Calculations on a neutral Sn-on-Zr antisite (site 1 of 2) in Zr2TiSn2Se10 (P3m1) (45-atom cell, from the pure elements) with MACE-MPA-0+D3(BJ) (machine-learned potential) yield a ΔEf of 3.51 eV.
With hybrid DFT (HSE06), we obtain for substitutional O on the F site (O_F) in PbBaF6 (R-3m) (2.08% O) a lattice parameter along the a axis of 7.662 angstrom, a unit-cell edge length c of 7.666 angstrom, an avg. dopant–NN distance of 2.106 angstrom and a relative change in mean atomic volume of 0.230 %.
Calculations on a neutral K-on-Pb antisite in K2PbHfSe4 (P2/m) (32-atom cell) with hybrid DFT (HSE06) yield a computed max. energy gap near EF of 1.263 eV and a computed gap between the highest occupied and lowest unoccupied levels of 0.000 eV.
With rev-vdW-DF2, we obtain for Np4O4IBr3 (I4mm) a density ρ of 8.949 g/cm³, a ⟨dNN⟩ of 2.604 angstrom, a lattice parameter along the a axis of 5.560 angstrom, a unit-cell edge length c of 16.55 angstrom, an average distance between I and its 17 nearest neighbours of 3.678 angstrom and an average distance between Br and its 17 nearest neighbours of 3.611 angstrom.
With HISS, we obtain for Au4Pd3Y (C2/m) a density of states N(E) averaged over approximately EF ± 0.4 eV of 0.336 states/eV per atom.
With rev-vdW-DF2, we obtain for La2STe2 (Cmc21) (remark: doubtful: it includes the strain energy of another functional's geometry) a formation energy from the elements of -1.84 eV per atom.
With SevenNet-l3i5 (machine-learned potential), we obtain for Ga2Ni3Ba (P-1) (remark: doubtful) an atomic volume of 19.2 Å³ per atom.
Calculations on the (101) GaZnHf4 surface (P4/mcc) (4.0 Å film) with DFT (r2SCAN) yield a density of states N(E) averaged over approximately EF ± 0.2 eV of 1.078 states/eV per atom.
Calculations on the (11-20) CuGePS surface (R3m) (5.6 Å film) with SOGGA yield a density of states N(E) averaged over approximately EF ± 0.2 eV of 0.369 states/eV per atom.
With DFT (r2SCAN), we obtain for the (10-10) ZnNi2Co surface (R-3m) (3.6 Å film) a computed electronic band gap of 0.00 eV.
With DFT (PBEsol), we obtain for substitutional Hf on the Ta site (Hf_Ta) in MoNb2Ta2P5 (P-6m2) (1 in 6) a density of states N(E) averaged over approximately EF ± 0.4 eV of 0.289 states/eV per atom.
Calculations on the (001) surface of Mg2GaAl2 (P2/m) (13.8 Å film) with DFT (PBEsol) yield a ⟨dNN⟩ of 2.817 angstrom, a separation of the film's two opposite outermost atomic planes of 12.52 angstrom and a shortest interatomic contact of 2.700 angstrom.
With mBEEF, we obtain for Rh4ScLa2P3 (P-4m2) a density of states N(E) averaged over approximately EF ± 0.4 eV of 0.528 states/eV per atom.
With DFT (r2SCAN), we obtain for the (10-11) surface of AgCu8 (R-3) (7.6 Å film) a ⟨dNN⟩ of 2.469 angstrom, a separation of the film's two opposite outermost atomic planes of 6.799 angstrom and a shortest interatomic contact of 2.395 angstrom.
With DFT (r2SCAN), we obtain for the (010) ZnMgTe2 surface (Pna21) (13.3 Å film) an E_vac − E_VBM of 5.82 eV.
Calculations on a neutral Se-site vacancy (V_Se) (site 3 of 3) in Cd4Se3Te (Pm) (32-atom cell) with hybrid DFT (HSE06) yield a computed max. energy gap near EF of 1.752 eV and a computed gap between the highest occupied and lowest unoccupied levels of 1.752 eV.
Calculations on the (100) ZnMgO2 surface (P-4m2) (14.6 Å film) with HISS yield a computed electronic band gap of 4.37 eV. As measured, ZnMgO2 (alloy, P63mc) has a band gap of 4.5 eV (film).
Calculations on Sb substituting for Te (site 2 of 8) in MgCd7Te8 (R3m) (1 in 24) with DFT (r2SCAN) yield a computed gap between the highest occupied and lowest unoccupied levels of 0.000 eV.
Calculations on Ru2MgGe2 (P4/mbm) with optB88-vdW yield a density of states N(E) averaged over approximately EF ± 0.4 eV of 0.386 states/eV per atom.
Calculations on PtFeMnTi (F-43m) with PET-OMat-S (machine-learned potential) yield a GH of 49.30 GPa, an E_Hill of 133.7 GPa, an elastic stiffness c11 of 184.0 GPa, an elastic stiffness c12 of 139.6 GPa, an elastic stiffness c44 of 83.44 GPa and a Hill-averaged Poisson ratio of 0.356.
With HSE12, we obtain for CoW2Mo3Ta6 (Immm) a density of states N(E) averaged over approximately EF ± 0.4 eV of 0.445 states/eV per atom and a ΔH_mix relative to Ta6Mo5Co (Immm) and Ta6W5Co (Immm) of 9.093 meV per atom.
Calculations on the (101) surface of K2SCl4Br2 (I4/m) (17.0 Å film) with hybrid DFT (HSE06) yield a ⟨dNN⟩ of 2.548 angstrom, a separation of the film's two opposite outermost atomic planes of 14.68 angstrom and a shortest interatomic contact of 2.249 angstrom.
With HSE12, we obtain for the (110) Sn4Co surface (I41/acd) (8.7 Å film) a computed electronic band gap of 0.00 eV.
With DFT (PBEsol), we obtain for a neutral Sr vacancy in SrIrCuZn (R3m) (32-atom cell, from the pure elements) a ΔEf of 3.30 eV.